Simulation summary

crystal  space group  system  functional  computed electronic band gap [eV]  observed
ZrSnS$_4$  P2/m  free-standing 2D crystal, layer count 1  r²SCAN  0.60  -
Al$_3$Ga$_3$P$_2$As$_3$Sb  Cm  -  vdW-DF-cx  0.69  -
1T-stannic selenide  P$\bar{3}$m1  free-standing 2D crystal, layer count 1  HSE03  1.23  bulk SnSe2 (trigonal, P-3m1): band gap 0.97 eV
beta-Si3N4  P63/m  -  PBE+D3(BJ)  4.19  Si3N4 (amorphous): band gap 5.0 eV (298 K)
Ta2Mo2O11  R-3m  sheet, 2 layers  GGA-PBE  2.62  -
PdPtBrCl3  -  sheet  HSE  2.68  -
BiSbSe$_2$Te  P2/m  free-standing 2D crystal, layer count 1  HSE06@PBE  1.38  bulk BiSbSe2Te (tetradymite solid solution, R-3m): band gap 0.3 eV (77 K, scanning tunneling spectroscopy)
MgGeSn$_2$O$_6$  R3  -  GGA-PBE  1.91  -